- Co2IBr5 in Fdd2: r²SCAN+rVV10 V/N 24.9 Å3/atom
- LiSbO$_3$ (lithium antimonate) in #12: hybrid DFT (HSE06) V/N 11.9 Å3/atom; vs observed: LiSbO3 (Pnna): volume = 10.78 Å³/atom (diffraction)